First-principles data

With rVV10, we obtain for Pb3Zn2Te5 (R3m, No. 160) (remark: without LO-TO splitting) a highest Γ-point phonon frequency of 181 1/cm.
Calculations on InGa2BSb4 (Pm, No. 6) (+3% equibiaxial strain in (001)) with r²SCAN (remark: without LO-TO splitting) yield a highest Γ-point phonon frequency of 483 1/cm.
Calculations on CeSnO4 (P4/mmm, No. 123) (-4.5% equibiaxial strain in (001)) with HISS (remark: without LO-TO splitting) yield a highest Γ-point phonon frequency of 703 1/cm.
Calculations on CaSc2ZrO6 (R3, No. 146) (strained +2.4% in shear between [11-20] and [0001]) with GGA-PBEsol (remark: without LO-TO splitting) yield a highest Γ-point phonon frequency of 652 1/cm.
With GGA-PBEsol, we obtain for HgZnTe2 (I-42d, No. 122) (pressurized to 3 GPa) (remark: without LO-TO splitting) a highest Γ-point phonon frequency of 205 1/cm.
Calculations on B5N4P (I-4m2) with GGA-PBEsol (remark: without LO-TO splitting) yield a highest Γ-point phonon frequency of 1154 1/cm.
Calculations on WCo2 (Fd-3m) (on the lattice of TaCo2) with r²SCAN (remark: without LO-TO splitting) yield a highest Γ-point phonon frequency of 354 1/cm.
Calculations on SrPb5Te6 (C2/m, No. 12) with GGA-PBEsol (remark: without LO-TO splitting) yield a highest Γ-point phonon frequency of 125 1/cm.
With GGA-PBEsol, we obtain for Cd2HgZn3O6 (P3m1, No. 156) (using the Mg2HgZn3O6 cell parameters) (remark: without LO-TO splitting) a highest Γ-point phonon frequency of 640 1/cm.
Calculations on nitrogen dioxide (Im-3, No. 204) with PET-MAD-S 1.6+D3(BJ) (machine-learned potential) (remark: without LO-TO splitting) yield a highest Γ-point phonon frequency of 1783 1/cm. In the lab, it shows a highest zone-centre phonon of 1724 cm⁻¹ (Raman).
Calculations on NbPtIr4 (F-43m, No. 216) with PET-OMat-S (machine-learned potential) (remark: without LO-TO splitting) yield a highest Γ-point phonon frequency of 296 1/cm.
With GGA-PBEsol, we obtain for MgCdZn2Te4 (Amm2) (remark: without LO-TO splitting) a highest Γ-point phonon frequency of 264 1/cm.
Calculations on L12 Pt3Pd (using the Pt3Ag cell parameters) with HSE (remark: without LO-TO splitting) yield a highest Γ-point phonon frequency of 192 1/cm.
With GGA-PBEsol, we obtain for Zr5Al (Cmmm, No. 65) (remark: without LO-TO splitting) a highest Γ-point phonon frequency of 252 1/cm.
Calculations on B2NP (P3m1, No. 156) with GGA-PBEsol (remark: without LO-TO splitting) yield a highest Γ-point phonon frequency of 960 1/cm.
Calculations on ScAgSSe (R3m) with SevenNet-l3i5 (machine-learned potential) (remark: without LO-TO splitting) yield a highest Γ-point phonon frequency of 321 1/cm.
With GGA-PBEsol, we obtain for HfIrCuAl (F-43m, No. 216) (remark: without LO-TO splitting) a highest Γ-point phonon frequency of 261 1/cm.
With GGA-PBEsol, we obtain for MgZnTe2 (P-4m2, No. 115) (-2.25% equibiaxial strain in (001)) (remark: without LO-TO splitting) a highest Γ-point phonon frequency of 310 1/cm.
Calculations on manganese (R-3m, No. 166) (pressurized to 10 GPa) with CHGNet 0.3.0 (machine-learned potential) (remark: without LO-TO splitting) yield a highest Γ-point phonon frequency of 259 1/cm.
With r²SCAN, we obtain for Fe6ZnGe (P4/mmm, No. 123) (+1.6% equibiaxial strain in (001)) (remark: without LO-TO splitting) a highest Γ-point phonon frequency of 309 1/cm.
With SevenNet-0 (machine-learned potential), we obtain for CuPtF6 (R-3, No. 148) (remark: without LO-TO splitting) a highest Γ-point phonon frequency of 516 1/cm.
Calculations on SnC6Si (P3m1, No. 156) with GFN1-xTB (tight binding) (remark: without LO-TO splitting) yield a highest Γ-point phonon frequency of 1174 1/cm.
Calculations on Ba4Mg2BiAsSb2 (Pm, No. 6) with GGA-PBEsol (remark: without LO-TO splitting) yield a highest Γ-point phonon frequency of 261 1/cm.
Calculations on Ba3O2Te (P-3m1, No. 164) with r²SCAN (remark: without LO-TO splitting) yield a highest Γ-point phonon frequency of 334 1/cm.